| compound | symmetry | case | theory | remark | result | expt. |
|---|---|---|---|---|---|---|
| Al$_3$As$_2$In$_4$Sb$_5$ | R3m | - | r²SCAN+rVV10 | - | calculated band gap 0.00 eV | - |
| TlHF2 | R-3m | - | DFT (r2SCAN) | - | mean electronic relative permittivity 2.375; long-wavelength refractive index (mean over directions) 1.541; birefringence (extraordinary less ordinary index) -0.021 | - |
| beryllium zinc selenide Be$_2$ZnSe$_3$ | Cc | - | hybrid DFT (HSE06) | - | formation energy -0.90 eV per atom | - |
| ordered Cd$_{0.25}$Hg$_{0.75}$S | R3m | at p = 0.5 GPa | Stillinger-Weber (force field) | - | volume 24.9 Å³ per atom | - |
| W$_2$IrPt intermetallic | I4/mmm | - | PET-OMat-S (machine-learned potential) | - | lowest optical phonon at the zone centre (negative if imaginary) 104.2 cm⁻¹ | - |
| Mg3Zn3S2Te4 | P3m1 | - | HISS | - | calculated smallest direct gap 1.841 eV; hole mass (harmonic mean over directions) 0.366 m_e | - |
| AsBa$_3$H$_3$Mg$_3$N$_2$ | R3 | - | DFT-PBEsol | doubtful | static dielectric constant 21.8 | - |
| Fe$_2$GeSiY | I4mm | (001) in-plane biaxial strain of +1.5%, no out-of-plane cell relaxation | mBEEF | doubtful: it relaxed to a cell whose proportions differ from the given one's by over 8% | magnetic moment 1.01 μB per atom | - |
| RhCu$_2$ intermetallic | P$\bar{3}$m1 | - | HISS | - | density of states within about 0.2 eV of the Fermi level 0.320 states/eV per atom; mean Fermi velocity 9.349 10⁵ m/s | - |
| CdMg$_3$S$_2$Te$_2$ | Pm | - | DFT-PBEsol | doubtful | mean electronic relative permittivity 5.603; long-wavelength refractive index (mean over directions) 2.367 | - |
| RbAg$_5$ intermetallic | P6/mmm | - | PET-MAD-S 1.6 (machine-learned potential) | - | formation energy 0.06 eV per atom | - |
| ordered AlAs$_{0.5}$Sb$_{0.5}$ | R3m | - | DFT-PBEsol | - | electron effective mass 0.10 electron masses | - |
| CaPtPb2O6 | Cmmm | +4.5% uniaxial strain along [100], other dimensions held | LAK | doubtful: the average over energy may be far from the value at the Fermi level itself, and can even change the other way | density of states within about 0.2 eV of the Fermi level 0.198 states/eV per atom | - |
| cubic tantalum(IV) carbide | - | - | r²SCAN-L | - | density of states within about 0.2 eV of the Fermi level 0.317 states/eV per atom; mean Fermi velocity 9.433 10⁵ m/s | - |
| lutetium hexaboride | Pm$\bar{3}$m | - | DFT (LDA) | - | density of states within about 0.2 eV of the Fermi level 0.117 states/eV per atom | - |
| As$_2$SSe$_2$ | R$\bar{3}$m | - | DFT (r2SCAN) | doubtful | hole mass (harmonic mean over directions) 1.069 m_e | - |
| O$_5$SeTi$_3$ | P31m | - | LDA+U | - | volume 14.6 Å³ per atom | - |
| CNV$_2$ | P$\bar{6}$m2 | - | optB88-vdW | - | volume 10.3 Å³ per atom | - |
| hafnium molybdenum silicide Hf$_3$MoSi$_2$ | Cmmm | - | PET-OMAD-S (machine-learned potential) | - | shear modulus (Hill average) 55.89 GPa; Young's modulus (Hill average) 149.2 GPa; Poisson's ratio (Hill average) 0.334; longitudinal speed of sound in a polycrystal 4.502 km/s; transverse speed of sound in a polycrystal 2.246 km/s; elastic Debye temperature 290.8 K | - |
| lanthanum bismuth sulfide La$_6$BiS$_{12}$ | R$\bar{3}$ | - | HISS | - | calculated band gap 0.00 eV | - |
| ZnAl2Se4 | I-42m | +1% biaxial strain in the (110) plane | PBEsol+U | - | energy relative to the unstrained cell 1.379 meV/atom; mean in-plane stress, positive in tension 1.004 GPa | - |
| cesium potassium gold phosphide CsKAuP | P2$_1$/m | at p = 1 GPa | PET-OMAD-S (machine-learned potential) | - | volume 29.0 Å³ per atom | - |
| cobalt distannide | I4/mcm | under uniaxial strain of -1.2% in the [100] direction | TM | - | volume 17.5 Å³ per atom | unstrained CoSn2 (I4/mcm): volume = 18.42 Å³/atom (diffraction) |
| ThSi2-type YSi2 | I41/amd | -3% uniaxial strain along [100] | DFT-PBEsol | - | volume 18.6 Å³ per atom | unstrained YSi2 (P6/mmm): volume = 17.53 Å³/atom (diffraction) |
| ordered ZnSe$_{0.75}$Te$_{0.25}$ | Cm | - | Stillinger-Weber (force field) | - | bulk modulus 74 GPa | - |
| lithium hexachlorohafnate | R$\bar{3}$ | under uniaxial strain of -3% in the [11$\bar{2}$0] direction | r²SCAN+D3(BJ) | without LO-TO splitting | highest zone-center phonon 343 cm⁻¹ | - |
| L12 TaIr3 | Pm-3m | - | vdW-DF-cx | - | density of states within about 0.2 eV of the Fermi level 0.366 states/eV per atom; mean Fermi velocity 6.178 10⁵ m/s | - |
| titanium selenide Ti$_2$Se | P4/nmm | - | DFT (LDA) | doubtful: it relaxed to a cell whose proportions differ from the given one's by over 8% | density of states within about 0.2 eV of the Fermi level 0.765 states/eV per atom | - |
| Al$_2$BrIS$_2$ | Cm | +1.2% shear, axes [010] and [100] | rVV10 | without LO-TO splitting | highest zone-center phonon 462 cm⁻¹ | - |
| Ba$_2$Ni$_3$ intermetallic | P$\bar{3}$m1 | - | DFT-PBEsol | - | elastic constant C44 1.30 GPa; Poisson's ratio (Hill average) 0.327 | - |
| wurtzite magnesium telluride | P6$_3$mc | under uniaxial strain of -2% in the [11$\bar{2}$0] direction | DFT (r2SCAN) | - | volume 33.6 Å³ per atom | unstrained MgTe (P63mc): volume = 32.42 Å³/atom (diffraction) |
| sodium silver fluoride NaAgF$_2$ | P2$_1$/m | uniaxial [100] strain of +2%, laterally clamped | DFT (LDA) | - | energy relative to the unstrained cell 1.867 meV/atom; uniaxial stress, positive in tension 2.377 GPa | - |